## zirconium palladium germanide ZrPdGe (P-62m)
r2SCAN results
net moment: 0.00 μB per atom

## TlOs(PO4)2 (P-3)
HSE06 results
calculated band gap: 2.31 eV

## lithium manganese palladium germanide LiMnPdGe (F-43m), pair: Li Mn
PET-OMATPES, in a cluster expansion on structures that the potential relaxed and DFT didn't results
disordering temperature by a learned potential's cluster expansion: 484 K
temperature of full disorder by a learned potential's cluster expansion: 2871 K
share of antisites at 1000 K by a learned potential's cluster expansion: 35 %
ordering energy by a learned potential's cluster expansion: 14 meV per atom

## paraelectric hexagonal YGaO3
HSE06 results
calculated least direct gap: 4.68 eV

## AgBa2TaO6 (Fm-3m)
r2SCAN results
volume: 14.2 Å³ per atom

## rubidium tungsten bromide RbWBr6 (C2/c)
r²SCAN+U+rVV10 results
energy of formation: -0.91 eV per atom

## La3Ti2O4N3 (I-4m2)
HSE06 results
calculated least direct gap: 2.23 eV
density: 6.50 g/cm³
energy above competing phases: 42 meV/atom

## barium thorium selenide BaTh2Se5 (Pmc21)
r²SCAN+rVV10 results
energy of formation: -2.12 eV per atom

## RbAuBr3Cl (Pc)
PBEsol, harmonic results
lowest optical phonon at Γ (negative if imaginary) by PBEsol: 22 cm⁻¹
highest phonon at Γ without the LO shift by PBEsol: 328 cm⁻¹
lowest phonon among the waves that double the cell (negative if imaginary) by PBEsol: 13 cm⁻¹
most imaginary phonon (negative, or 0 if there is none) by PBEsol: 0 cm⁻¹
top of the phonon spectrum by PBEsol: 332 cm⁻¹
mean phonon frequency by PBEsol: 107 cm⁻¹

## radium barium sulfide Ra4BaS5 (P63/mmc)
r²SCAN+rVV10 results
energy of formation: -2.30 eV per atom

## LiLuO2 (P21/c)
HSE06 results
calculated band gap: 5.81 eV

## NaAlSiS4 (I-4)
DD-RSH-CAM results
calculated band gap: 6.23 eV

## intermetallic MoFe4Al8 (I4/mmm)
r2SCAN results
calculated band gap: 0.00 eV

## niobium nickel arsenide Nb5Ni4As4 (I4/m)
PBE results
shear modulus: 83 GPa
Young's modulus: 218 GPa

## cesium titanium tantalum oxide CsTiTaO5 (C2/m)
r2SCAN results
net moment: 0.00 μB per atom

## (H3O)H2SO4(HSO4)·H2O (P1), spin-restricted
r2SCAN results
volume: 10.2 Å³ per atom
measured: H4SO5 (P21/c): volume = 9.63 Å³/atom (160 K, diffraction)